Computed values

YFeNi4O8 (F-43m)
functional: PBE
volume: 10.9 Å³/atom

monoclinic Sn2Ge3S2Te3 (No. 8), -0.8% uniaxial deformation along [010]
functional: LDA
volume: 24.9 Å³/atom

hcp Cd (P63/mmc), +0.75% uniaxial strain along [11-20]
functional: PET-MAD-S 1.6 (machine-learned potential)
volume: 22.2 Å³/atom
experiment: unstrained Cd (P63/mmc): volume 21.59 Å³/atom (diffraction)

tetragonal NbZrPbSnO6 (No. 99), at 5 GPa
functional: PBEsol
volume: 13.4 Å³/atom

KHfAsCl2 (P-6m2)
functional: PET-OMat-S (machine-learned potential)
volume: 30.6 Å³/atom

cubic GaCaLi3Te4 (No. 215)
functional: r2SCAN
volume: 29.9 Å³/atom

4H-SiC
functional: PET-OMAD-S+D3(BJ) (machine-learned potential)
volume: 10.2 Å³/atom
experiment: SiC (27-layer polytype, R3m): volume 10.34 Å³/atom (diffraction)

orthorhombic TiHfPb2O6 (No. 25), -0.5% (100) biaxial strain
functional: SevenNet-0+D3(BJ) (machine-learned potential)
volume: 13.5 Å³/atom

tetragonal VTiO4 (No. 119), F222 starting geometry
functional: PBEsol
volume: 10.9 Å³/atom

monoclinic Pb6S3SeTe2 (No. 12), +1.6% uniaxial deformation along [100]
functional: PET-OMAD-S (machine-learned potential)
volume: 28.7 Å³/atom

Zr3Si3N8 (R-3m), +1.5% uniaxial strain along [11-20]
functional: PBEsol
volume: 10.9 Å³/atom

AlBN2 (Pmm2), at 1.5 GPa
functional: rev-vdW-DF2
volume: 11.2 Å³/atom

MgCdGa4O8 (F-43m), -2% uniaxial strain along [110]
functional: MACE-MPA-0 (machine-learned potential)
volume: 11.3 Å³/atom

B20 RuGe (P213), at 2 GPa
functional: MACE-MPA-0 (machine-learned potential)
volume: 14.5 Å³/atom

monoclinic Hg2Cd3S2Te3 (No. 8)
functional: Stillinger-Weber (force field)
volume: 30.0 Å³/atom

orthorhombic CuNaH2S2 (No. 49), +0.5% (010) biaxial strain
functional: r2SCAN
volume: 16.4 Å³/atom